Simulation summary

Compound	Space group	Case	Theory	Volume [Å³ per atom]	experiment
BaSi2	P4332	+2.4% biaxial strain in the (001) plane	hybrid DFT (HSE06)	26	unstrained BaSi2 (P-3m1): volume 25.20 Å³/atom (diffraction)